{"formula": "rhombohedral yttrium orthoaluminate", "sg": "No. 155", "xc": "HSE06@PBE", "calculated min. direct gap [eV]": 6.419}
{"formula": "CaCdCl4", "case": "two-dimensional structure, in-plane uniaxial ε = +3%, ⊥ shortest lattice translation, other dimensions kept constant", "xc": "HSE06", "calculated min. direct gap [eV]": 5.462}
{"formula": "ordered MoS1.5Te0.5", "case": "two-dimensional structure, in-plane εxx = εyy = +1.5%", "xc": "PBEsol", "calculated min. direct gap [eV]": 1.451}
{"formula": "rhombohedral ordered In0.4Al0.6P0.4As0.6", "sg": "No. 160", "case": "under biaxial strain of -1.5% in the (11-20) plane", "xc": "RPBE", "calculated min. direct gap [eV]": 0.791}
{"formula": "anatase titanium dioxide", "case": "+1.5% shear deformation between [100] and [001]", "xc": "GW (G₀W₀@PBE)", "calculated min. direct gap [eV]": 3.952, "measured": "unstrained TiO2 (anatase, I41/amd): smallest direct gap = 3.5 eV"}
{"formula": "wurtz-stannite Li2CdSnS4", "case": "biaxially strained by +3% in the (010) plane, cell otherwise fixed", "xc": "r2SCAN", "calculated min. direct gap [eV]": 2.293, "measured": "unstrained Li2CdSnS4 (orthorhombic, Pmn21): band gap = 3.26 eV"}
{"formula": "Zn3As2S2Cl8", "sg": "C2/m", "case": "at 1 GPa", "xc": "HSE06@PBE", "calculated min. direct gap [eV]": 3.615}
{"formula": "MgZnO2", "sg": "P3m1", "case": "-3% uniaxial strain along [0001]", "xc": "HSE06@PBE", "calculated min. direct gap [eV]": 3.643, "measured": "MgZnO2 (alloy, P63mc): band gap = 4.5 eV (film)"}
{"formula": "cubic ordered Mg0.75Cd0.25S", "sg": "No. 215", "case": "biaxially strained by -4.5% in the (111) plane, cell otherwise fixed", "xc": "PBE0@PBE", "calculated min. direct gap [eV]": 4.709}
{"formula": "trigonal InAl2Sb3", "sg": "No. 156", "xc": "GW (G₀W₀@PBE)", "calculated min. direct gap [eV]": 1.346}
{"formula": "tetragonal ordered Ba0.5Sr0.5ZrO3", "sg": "No. 123", "xc": "LDA (VWN)", "calculated min. direct gap [eV]": 3.220}
{"formula": "monoclinic InBAlN3", "sg": "No. 4", "case": "-1.2% [010] uniaxial strain", "xc": "HSE06@PBE", "calculated min. direct gap [eV]": 3.776}
{"formula": "cubic perovskite cesium lead iodide", "xc": "PBEsol0", "calculated min. direct gap [eV]": 2.342}
{"formula": "monoclinic YAl3O6", "sg": "No. 12", "case": "under biaxial strain of +1.5% in the (001) plane", "xc": "PBE", "calculated min. direct gap [eV]": 4.258}
{"formula": "trigonal ordered Ga0.5Al0.5Sb", "sg": "No. 156", "xc": "RPBE", "remark": "doubtful: the gap is so narrow that the bands may be crossed or inverted", "calculated min. direct gap [eV]": 0.072}
{"formula": "tetragonal tungsten trisulfide", "sg": "No. 130", "xc": "HSE06", "calculated min. direct gap [eV]": 1.473}